Calculated properties

When orthorhombic intermetallic Ca$_{2}$MgPd$_{2}$ (Immm, No. 71) (+1.6% biaxial strain parallel to (001)) is calculated with PET-OMAD-S (machine-learned potential), the lowest Γ-point phonon frequency excluding acoustic modes (imaginary reported as negative) is 92.18 cm-1.
We ran OFR2 on ZrTiCo2Si2 (Imma) and found that its electronic density of states near the Fermi level (within about 0.4 eV) is 0.692 states/eV per atom and its formation energy referenced to the P4/nmm phases of ZrCoSi and TiCoSi is 23.40 meV atom⁻¹.
When monoclinic Ga$_{3}$BAsBi$_{3}$ (Cm, No. 8) is calculated with r2SCAN, the electronic density of states near the Fermi level (within about 0.4 eV) is 0.059 states/eV per atom, the maximum zone-centre vibrational frequency of the computational cell is 528.1 cm-1 and the formation energy referenced to the I$\bar{4}$2m phases of Ga$_{4}$AsBi$_{3}$ and B$_{4}$AsBi$_{3}$ is 47.73 meV atom⁻¹.
We ran MS-PBEl on ZrNbMoN3 (P-3m1) and found that its electronic density of states near the Fermi level (within about 0.4 eV) is 0.398 states/eV per atom.
We ran r2SCAN on orthorhombic zinc mercury telluride ZnHg$_{2}$Te$_{3}$ (I2$_{1}$2$_{1}$2$_{1}$, No. 24) and found that its atomic volume is 29.7 Å³ per atom.
When HgMg3Te3Se (Pm) is calculated with TM, the atomic volume is 31.7 Å³ per atom.
When hexagonal BaTlS$_{6}$I (P$\bar{6}$m2, No. 187) is calculated with r2SCAN+rVV10, the atomic volume is 31.2 Å³ per atom.
When monoclinic Li$_{3}$H$_{3}$N$_{2}$ (Pm, No. 6) is calculated with N12, the lowest Γ-point phonon frequency excluding acoustic modes (imaginary reported as negative) is -227.6 cm-1, the ⟨ε$_{∞}$⟩ is 3.255 and the static refractive index n(0) averaged over directions is 1.804.
We ran PBEsol on orthorhombic ordered CdS$_{0.5}$Te$_{0.5}$ (Pmn2$_{1}$, No. 31) (P = 1.5 GPa) and found that its atomic volume is 28.2 Å³ per atom.
When BaSnO3 (Pnma) is calculated with r2SCAN, the heat of formation is -2.29 eV atom⁻¹.
When Li2TlAsBr6 (R-3) is calculated with RS-DDH, the calculated bandgap is 3.73 eV.
When cubic intermetallic CdRhPdZn (F$\bar{4}$3m, No. 216) (with the lattice vectors of MgRhPdZn) is calculated with PBEsol, the electronic density of states near the Fermi level (within about 0.2 eV) is 0.218 states/eV per atom and the average v$_{F}$ is 8.017 10⁵ m/s.
We ran MACE-MPA-0 (machine-learned potential) on monoclinic Ca$_{2}$La$_{2}$CuAgP$_{4}$ (Cm, No. 8) and found that its heat of formation is -1.03 eV atom⁻¹.
We ran HSE06 on CsLaTl2I6 (R3) and found that its calculated min. direct gap is 4.003 eV.
When InGaAsP (P-4m2) (+1.5% uniaxial strain along [001], other dimensions held) is calculated with r2SCAN+D3(BJ)-ATM, the elastic strain energy is 1.858 meV atom⁻¹ and the longitudinal stress in uniaxial tension (+) or compression (−) is 1.647 GPa.
We ran r2SCAN on Ca3AlN3 (P4/mmm) (-1% uniaxial strain along [001]) and found that its atomic volume is 16.1 Å³ per atom.
We ran PBEsol on orthorhombic intermetallic HfZr$_{2}$Rh$_{6}$Ga$_{3}$ (Immm, No. 71) (P = 2.5 GPa) (remark: without LO-TO splitting) and found that its highest Γ-point phonon frequency is 231 cm-1.
In the lab, unstrained CoSi (P213) shows a highest zone-centre phonon of 420 cm⁻¹ (single crystal, infrared reflectivity). When orthorhombic CoSi (cobalt monosilicide) (Pnma, No. 62) (+2.4% (001) biaxial strain, out-of-plane dimension fixed) is calculated with r2SCAN (remark: without LO-TO splitting), the highest Γ-point phonon frequency is 423 cm-1.
When orthorhombic intermetallic La$_{4}$PtIn$_{3}$ (Pmm2, No. 25) (with the lattice vectors of La$_{4}$NiIn$_{3}$) is calculated with MACE-MPA-0 (machine-learned potential) (remark: without LO-TO splitting), the highest Γ-point phonon frequency is 140 cm-1.
When tetragonal AgSc$_{2}$AsSe$_{2}$ (I$\bar{4}$m2, No. 119) is calculated with vdW-DF3-opt2, the calculated min. direct gap is 1.462 eV.
When RhPt (R-3m) is calculated with vdW-DF3-opt2, the heat of formation is -0.01 eV atom⁻¹.
When rhombohedral magnesium titanium nitride MgTiN$_{2}$ (R$\bar{3}$m, No. 166) (P = 1.5 GPa) is calculated with LDA, the calculated min. direct gap is 1.446 eV.
When tetragonal ordered WVGe$_{1.5}$Si$_{2.5}$ (P4mm, No. 99) is calculated with SevenNet-l3i5 (machine-learned potential), the atomic volume is 13.8 Å³ per atom.
When W3NbRh2 (Fmm2) is calculated with PET-MAD-S 1.6 (machine-learned potential), the atomic volume is 16.1 Å³ per atom.
When rhombohedral Na$_{3}$TaSSe$_{3}$ (R3m, No. 160) (with the lattice vectors of Ag$_{3}$TaSSe$_{3}$) is calculated with r2SCAN (remark: without LO-TO splitting), the highest Γ-point phonon frequency is 428 cm-1.
When tetragonal intermetallic Nb$_{3}$W$_{2}$Al (P4/mmm, No. 123) is calculated with LDA+SOC, the electronic density of states near the Fermi level (within about 0.2 eV) is 0.621 states/eV per atom.
We ran LDA on Ag2B2SSe3 (C2) (remark: doubtful) and found that its harmonic average of the effective mass of holes over crystal directions is 0.317 m0.
We ran r2SCAN on Cs3RbNa2Sb2 (P3m1) (remark: doubtful) and found that its harmonic average of the effective mass of holes over crystal directions is 0.939 m0.
We ran PBEsol on rhombohedral ordered HgS$_{0.4}$Se$_{0.2}$Te$_{0.4}$ (R3m, No. 160) and found that its bulk modulus K is 48 GPa.
When hexagonal intermetallic Tm$_{2}$In (P6$_{3}$/mmc, No. 194) (P = 4 GPa) is calculated with HSE06, the calculated bandgap is 0.00 eV.
When orthorhombic BSeCl (Amm2, No. 38) (uniaxial [010] strain of +2%, laterally clamped) is calculated with r2SCAN+D3(BJ) (remark: without LO-TO splitting), the highest Γ-point phonon frequency is 991 cm-1.
We ran AFQMC on CsCl-type strontium telluride (Pm$\bar{3}$m, No. 221) and found that its atomic volume is 33.1 Å³ per atom.